crichtonite-type BaMn3Ti18O38: calculated and measured properties

Volume. Experiment gives 10.95 Å³/atom (diffraction). Calculations give 11 Å³/atom with r2SCAN+U.